First-principles data

orthorhombic Pb4S2SeTe [#65], +1% uniaxial strain parallel to [010] by PET-OMat-S (machine-learned potential) => volume per atom 30.2 A^3/atom
shandite-type Rh3Pb2S2 by DFT (PBEsol) => electronic density of states near the Fermi level (within about 0.2 eV) 0.545 states/eV per atom
trigonal yttrium indium gallium oxide YInGa2O6 [#164], +1.5% equibiaxial strain in (0001) by LAK => effective mass of electrons 0.34 mₑ
trigonal titanium dioxide [#152], +1.6% uniaxial strain parallel to [1-100] by Buckingham (force field) (remark: doubtful) => volume per atom 21.5 A^3/atom; vs observed: unstrained TiO2 (P42/mnm): volume 10.41 Å³/atom (diffraction)
B2 ruthenium aluminide [#221], +1.2% equibiaxial strain in (001) by revTPSS => theoretical bandgap 0.00 eV; vs observed: unstrained RuAl (Pm-3m): band gap 0 eV (metallic, no gap)
orthorhombic sodium magnesium fluoride [#62], +1.5% uniaxial strain parallel to [100] by DFT (PBEsol) => volume per atom 11.3 A^3/atom; vs observed: unstrained NaMgF3 (Pnma): volume 11.21 Å³/atom (200 K, diffraction)
tetragonal Cd-Pb-Bi compound CdPbBi2 [#115] by DFT (PBE) => formation enthalpy 0.05 eV/atom
stannite copper cadmium tin selenide, +2% uniaxial strain parallel to [110] by DFT (PBEsol) => volume per atom 24.2 A^3/atom; vs observed: unstrained Cu2CdSnSe4 (I-42m): volume 24.26 Å³/atom (diffraction)
orthorhombic Fe-Pt-Ni compound Fe2PtNi5 [#25] by EAM (force field) => bulk elastic modulus 175 GPa
tetragonal cadmium rhodium germanide CdRhGe3 [#107] by DFT (PBEsol) => electronic density of states near the Fermi level (within about 0.2 eV) 0.361 states/eV per atom, polarization-averaged intraband plasma energy 5.472 eV, ħω_p,ab 6.239 eV, c-axis Drude plasma frequency 3.462 eV, (ρλ)_avg over directions 13.58 10⁻¹⁶ Ω m², product of resistivity and electron mean free path in the ab plane 10.70 10⁻¹⁶ Ω m²
monoclinic Ta3Nb3C4N2 [#6] by DFT (r2SCAN) => volume per atom 12.0 A^3/atom
tetragonal CdTiO2Te [#123] by MACE-MPA-0 (machine-learned potential) => formation enthalpy -1.52 eV/atom
molybdenum rhenium telluride MoReTe4, two-dimensional crystal, uniaxial strain ε_xx = +2.4%, x ∥ shortest lattice vector by PET-OMAD-S (machine-learned potential) => strain energy 4.230 meV per atom, uniaxial stress as force per unit width (positive for tension) 1.659 N/m
HfWS2Se2 [P3m1], at 1 GPa by optB88-vdW => electronic density of states near the Fermi level (within about 0.4 eV) 0.189 states/eV per atom
rhombohedral HgAsSe2 [#166] by PET-OMat-S (machine-learned potential) => bulk elastic modulus 52 GPa
chalcopyrite ZnSiAs2 [I-42d] by PET-OMAD-S (machine-learned potential) => volume per atom 21.4 A^3/atom
orthorhombic tantalum titanium silicide TaTi3Si4 [#47], -0.5% equibiaxial strain in (100) by DFT (PBE) => maximum first-shell bond length around titanium 2.912 Å, ε_⊥ (normal to the (100) plane) 0.472 %
rhombohedral indium gallium phosphide InGa4P5 [#160] by DFT (LDA) => mass density 4.413 g/cm^3, average nearest-neighbor distance 2.349 Å, a 3.875 Å, c lattice constant 47.62 Å, average P-site bond length (4 nearest neighbors) 2.377 Å
orthorhombic titanium vanadium niobium oxide TiV2NbO8 [#47] by DFT (LDA) => electronic density of states near the Fermi level (within about 0.4 eV) 0.518 states/eV per atom, electron spin polarization in an energy window around E_F 70.26 %, maximum local spin moment 1.213 μ_B
monoclinic calcium vanadium ruthenium oxide Ca2VRuO6 [#14] by PBE+U => a 5.399 Å, cell parameter along the b axis 5.552 Å, c lattice constant 9.309 Å, angle β between the conventional lattice vectors a and c 125.1 degrees
GeO2 [C2/c] by SevenNet-0 (machine-learned potential) => formation enthalpy -1.64 eV/atom; vs observed: GeO2 (hexagonal, P3121): formation enthalpy -537.6 kJ/mol
orthorhombic indium gallium aluminum phosphide InGa3AlP5 [#44] by DFT (PBE) => mass density 3.828 g/cm^3, average nearest-neighbor distance 2.408 Å, a 3.953 Å, cell parameter along the b axis 3.956 Å, c lattice constant 28.07 Å, average P-site bond length (4 nearest neighbors) 2.426 Å
Sc3AlN4 [P-6m2] by DFT (PBEsol) => volume per atom 12.4 A^3/atom
cubic silicon [#221], initial space group: Pm-3m by rev-vdW-DF2 => electronic density of states near the Fermi level (within about 0.4 eV) 0.444 states/eV per atom
trigonal diniobium carbide [#164], +1.6% equibiaxial strain in (0001) by DFT (PBEsol) => minimum optical phonon frequency ω_min at the Γ point (imaginary modes negative) 152.1 1/cm
cubic BaSrHfGeO6 [#216] by DFT (PBEsol) => bulk elastic modulus 180 GPa
hexagonal diplatinum silicide [#194] by DFT (LDA) => volume per atom 14.5 A^3/atom; vs observed: Pt2Si (I4/mmm): volume 15.49 Å³/atom (diffraction)
zincblende SiSn by GFN1-xTB (tight binding) => Hill-averaged shear modulus G_H 24.07 GPa, Hill-averaged Young's modulus 64.14 GPa, single-crystal elastic constant C11 85.49 GPa, single-crystal elastic constant C12 52.87 GPa, single-crystal elastic constant C44 31.25 GPa, Hill-averaged Poisson ratio 0.332
hexagonal iron monosilicide [#194], initially NiAs-type by DFT (PBEsol) => formation enthalpy -0.43 eV/atom; vs observed: FeSi (P213): formation enthalpy -76.9 kJ/mol (298 K)
Rh2Cu [I4/mcm] by DFT (LDA) => electronic density of states near the Fermi level (within about 0.2 eV) 1.764 states/eV per atom, electron spin polarization in an energy window around E_F 4.95 %, maximum local spin moment 0.606 μ_B
CoIrCuAl [I-4m2] by DFT (PBEsol) => theoretical bandgap 0.00 eV
Sc6GaAlC2 [P4/mmm] by PET-OMat-S (machine-learned potential) => volume per atom 18.2 A^3/atom